tetragonal Fe₅Co₂Pt₂Pd in P4/mmm, #123 was studied in GGA-PBEsol, where its density of electronic states g(E) within roughly 0.2 eV on either side of the Fermi level equals 0.747 states/eV per atom, its spin polarisation near the Fermi level equals -52.81 % and its maximum local spin moment equals 2.876 μ_B.

Within vdW-DF-cx, monoclinic ZrTiN₂ in C2/m, #12 is found to have a density of electronic states g(E) within roughly 0.4 eV on either side of the Fermi level of 0.387 states/eV per atom.

hexagonal LaAgO₂ in P6₃/mmc, #194 (under 5 GPa pressure) was studied in GGA-PBE (remark: without LO-TO splitting), where its highest Γ-point phonon frequency equals 635 cm-1.

Within r²SCAN, orthorhombic MoFe₂B₄ in Immm, #71 is found to have a density of electronic states g(E) within roughly 0.2 eV on either side of the Fermi level of 0.406 states/eV per atom, a spin polarisation near the Fermi level of -44.67 % and a maximum local spin moment of 1.186 μ_B.

Within GGA-PBEsol, orthorhombic lanthanum monogermanide in Cmcm, #63 is found to have a volume of 28.4 Å^3/atom.

Ti2GaAl in Pmmm (+2% biaxial strain in the (001) plane) was studied in GGA-PBE, where its theoretical bandgap equals 0.00 eV.

Ba2ZrSnO6 in P4/mmm was studied in GGA-PBEsol, where its CBM effective mass equals 0.40 mₑ.

trigonal HfV₂C₂Si in P3m1, #156 ((0001) plane strained biaxially by -3.6%) was studied in AM05, where its density of electronic states g(E) within roughly 0.2 eV on either side of the Fermi level equals 0.749 states/eV per atom.

tetragonal La₂CuAl in P4/mmm, #123 (uniaxial ε_[001] = -1.5%, ε⊥ = 0) was studied in LDA, where its theoretical bandgap equals 0.00 eV.

In the lab, unstrained ZrN (B1, Fm-3m) shows a density of 7.3 g/cm³ (X-ray). rock-salt zirconium nitride in Fm-3m, #225 (uniaxially strained by -0.75% along [001]) was studied in GGA-PBEsol, where its ρ_calc equals 7.434 g/cm^3, its mean nearest-neighbour distance equals 2.260 Å, its shortest N nearest-neighbour distance equals 2.260 Å, its distance from N to its farthest first-shell neighbor equals 2.280 Å and its avg. transverse strain εT equals 0.132 %.

A sheet of NbMoS3Se (+1.5% uniaxial strain along a shortest lattice vector) was studied in rev-vdW-DF2, where its density of electronic states g(E) within roughly 0.2 eV on either side of the Fermi level equals 0.463 states/eV per atom.

orthorhombic KBiHf₂O₆ in Pmm2, #25 was studied in MACE-MPA-0 (machine-learned potential) (remark: without LO-TO splitting), where its highest Γ-point phonon frequency equals 733 cm-1.

Within HSE06@PBE, monoclinic sodium silicide in C2/c, #15 is found to have a theoretical bandgap of 1.70 eV.

Within SevenNet-l3i5 (machine-learned potential), rhombohedral In₂GaAl₂P₅ in R3m, #160 is found to have a shear modulus (VRH average) of 36.10 GPa, a modulus of elasticity (Hill average) of 91.06 GPa, a second-order elastic constant C11 of 114.3 GPa, a second-order elastic constant C12 of 37.01 GPa, a second-order elastic constant C13 of 33.08 GPa and a second-order elastic constant C33 of 138.1 GPa.

Within SevenNet-0 (machine-learned potential), orthorhombic BaInO₂I in Cmcm, #63 is found to have a bulk modulus of 32 GPa.

Within GGA-PBE, cubic Al₄P₃N in P-43m, #215 (remark: doubtful) is found to have an εs of 11.8.

Within GGA-PBEsol, tetragonal BaSrHf₂O₆ in P4/mmm, #123 (P4/mmm ordered phase, 67% dissimilar pairs) is found to have a volume of 14.0 Å^3/atom.

Experimentally, NaH (Fm-3m) has a volume of 14.53 Å³/atom (diffraction). cubic sodium hydride in Fm-3m, #225 was studied in GGA-PBEsol, where its volume equals 13.8 Å^3/atom.

Within EAM (force field), trigonal AuCu₂ in P-3m1, #164 is found to have a lowest zone-centre optic mode frequency (negative when imaginary) of 78.30 cm-1.

Within GGA-PBEsol, tetragonal Ba₂ZrPbO₆ in P4/mmm, #123 is found to have a volume of 15.2 Å^3/atom.

Within LDA, tetragonal PtCoNi₆ in P4/mmm, #123 is found to have a density of electronic states g(E) within roughly 0.2 eV on either side of the Fermi level of 1.450 states/eV per atom, a spin polarisation near the Fermi level of -71.06 % and a maximum local spin moment of 1.800 μ_B.

Within GGA-PBEsol, rock-salt AgF in Fm-3m (+0.5% biaxial strain in the (110) plane) (remark: doubtful) is found to have a density of electronic states g(E) within roughly 0.2 eV on either side of the Fermi level of 0.218 states/eV per atom.

rhombohedral ZrSiC₂ in R3m, #160 was studied in GLLB-SC, where its theoretical bandgap equals 2.05 eV.

Ti2NbN3 in Immm was studied in LDA (remark: doubtful: it includes the strain energy of another functional's geometry), where its heat of formation equals -1.94 eV per atom.

hexagonal WSiC₂ in P6₃mc, #186 (uniaxially strained by -3% along [11-20]) was studied in GGA-PBE, where its volume equals 11.6 Å^3/atom.

Within rVV10, Cs2Se in P63/mmc (at 0.5 GPa) is found to have a theoretical bandgap of 1.87 eV.

ferberite (iron tungstate) in P2/c, #13 (spin polarisation off) was studied in GGA-PBEsol (remark: doubtful), where its energy relative to the ferromagnetically initialized state equals 440.4 meV per Fe atom.

rhombohedral NaBiNH in R3m, #160 was studied in LDA, where its theoretical bandgap equals 1.32 eV.

Within SevenNet-0 (machine-learned potential), trigonal ScHfZr₃AlN₂ in P3m1, #156 is found to have a heat of formation of -1.03 eV per atom.

orthorhombic TiSiTaC₃ in Imm2, #44 was studied in GGA-PBE, where its density of electronic states g(E) within roughly 0.4 eV on either side of the Fermi level equals 0.363 states/eV per atom.

tetragonal In₃Ga₂AlAs₆ in P-4m2, #115 was studied in GGA-PBEsol, where its heat of formation equals -0.26 eV per atom.

Within GGA-PBEsol, tetragonal Co₂HfSi₂ in I4/mmm, #139 (under 12 GPa pressure) is found to have a volume of 12.3 Å^3/atom.